Simulation summary

C49 HfGe2, +3% uniaxial deformation along [100] | r²SCAN | maximum distance from Hf to its first-shell neighbors 3.145 Å | mean transverse normal strain -0.839 %
CaGaSn (P6_3/mmc) | PET-MAD-S 1.6 (machine-learned potential) | atomic volume 26 Å³/atom
PtVMoTe6 (Cm) | rev-vdW-DF2 | E_form -0.3 eV/atom
Au7In2Ga2 (C2/m), at 5 GPa | PBEsol | length of lattice vector a 11.89 Å | b 8.768 Å | lattice parameter c 4.151 Å | crystallographic density D_x 14.22 g/cc | mean distance to the closest neighbouring atom 2.598 Å | minimum first-shell distance around Au 2.532 Å
TiTa2Ge2 (P4/mbm), +6.75% shear strain between [001] and [100] | r²SCAN | density of states within about 0.2 eV of the Fermi energy 0.308 states/eV per atom | energy relative to the unstrained structure 30.39 meV per atom | tangential stress 8.820 GPa
V6RuCo (Pm-3) | MS1 (remark: doubtful: it includes the strain energy of another functional's geometry) | E_form -0.3 eV/atom
In2MoO6 (I-42m) | r²SCAN | C33 246.7 GPa | C44 44.58 GPa | Poisson's ratio (Voigt–Reuss–Hill average) 0.353 | aggregate compressional wave velocity V_P 6.026 km/s | transverse wave speed c_T in a polycrystalline solid 2.870 km/s | elastic Debye temperature θ_D 409.5 K
Ni5Mn3 (I4/mmm) | MACE-MPA-0 (machine-learned potential) (remark: without LO-TO splitting) | highest optical phonon frequency at Γ 251 cm^-1
Pt2AgCu3 (P4/mmm) | PET-OMat-S (machine-learned potential) (remark: without LO-TO splitting) | highest optical phonon frequency at Γ 218 cm^-1
SnSe2 (R-3m), at the lattice parameters of ZrSe2 | r2SCAN+D3(BJ) | Hill-averaged shear modulus G_H 19.09 GPa | Hill Young's modulus E_H 48.27 GPa | C11 119.2 GPa | C12 30.73 GPa | C13 12.23 GPa
Sr2Ga2Bi (Cmmm) | PBEsol | bulk modulus B_0 38 GPa
Ra2SrAl2As4 (C2/m) | r²SCAN | electron effective mass 0.33 m₀
Ga4NAs2P (R3m), at 5 GPa | r²SCAN | length of lattice vector a 3.719 Å | lattice parameter c 36.58 Å | crystallographic density D_x 5.387 g/cc | mean distance to the closest neighbouring atom 2.211 Å | minimum first-shell distance around As 2.336 Å | maximum distance from As to its first-shell neighbors 2.401 Å
Ba3Ag2Sb4 (C2/m), +1.5% [001]/[010] shear strain | HSE06 | calculated bandgap energy 0.0 eV
VTaNbN3 (P3m1), at 3 GPa | r²SCAN | atomic volume 10 Å³/atom
PtCu2Al3 (P4/mmm) | optB88-vdW | density of states within about 0.2 eV of the Fermi energy 0.245 states/eV per atom
Sc2Y2GaN5 (R-3m), at the lattice parameters of Sc2In2GaN5 | PET-OMat-S (machine-learned potential) | C44 110.7 GPa | Poisson's ratio (Voigt–Reuss–Hill average) 0.279 | aggregate compressional wave velocity V_P 7.965 km/s | transverse wave speed c_T in a polycrystalline solid 4.412 km/s | elastic Debye temperature θ_D 643.2 K
La2YNi9 (R-3m), +2.25% shear strain between [0001] and [1-100] | vdW-DF-C09 | density of states within about 0.4 eV of the Fermi energy 1.000 states/eV per atom
TiMo2Pt2Al4 (C222), at 4 GPa | HSE06 | calculated bandgap energy 0.0 eV
LaSc3O6 (R-3) | HSE06 | calculated lowest direct band-gap energy E_dir 5.760 eV | median energy of optical transitions 10.02 eV
Pt3Mn4 (R3), at 15 GPa | PBEsol+DMFT (remark: not the ground state) | calculated bandgap energy 0.0 eV
K4Cu2PSb (Amm2) | r²SCAN (remark: without LO-TO splitting) | highest optical phonon frequency at Γ 362 cm^-1
α-Ta5Si3 (I4/mcm) | PBEsol | bulk modulus B_0 224 GPa
ZnNi3S4 (P-43m) | MACE-MPA-0 (machine-learned potential) | bulk modulus B_0 38 GPa
CCl2F3I (Cmce), +2.4% uniaxial strain along [001], other dimensions held | HSE06+D3(BJ) (remark: doubtful) | electron effective mass 3.04 m₀
C28H16S2 (P21/c), at 6 GPa | rVV10 | atomic volume 8 Å³/atom [observed: C28H16S2 (P21/c) at ambient pressure: volume 10.14 Å³/atom (113 K, diffraction)]
MgB2O4 (I4/m) | r²SCAN | atomic volume 9 Å³/atom
MgSn3O4 (I4mm), at the lattice parameters of CdSn3O4 | r2SCAN+D3(BJ) | electron effective mass 0.32 m₀
vacancy-ordered double perovskite Cs2PtCl6, [110] axis strained by +1.6%, remaining dimensions unchanged | PBEsol | static k value 6
Ag2Ta2Se5S (Cm), [010] axis strained by +2%, remaining dimensions unchanged | r²SCAN | energy relative to the unstrained structure 3.760 meV per atom | axial stress under uniaxial loading (tensile positive) 2.906 GPa
Zr4CoGa3 (Pmm2) | r²SCAN | length of lattice vector a 3.779 Å | b 3.846 Å | lattice parameter c 10.18 Å | crystallographic density D_x 7.106 g/cc | mean distance to the closest neighbouring atom 2.623 Å
YCuS2 (P3m1) | OFR2 (remark: doubtful: it includes the strain energy of another functional's geometry) | ΔE (vs. C2/m phase) 6.29 meV per atom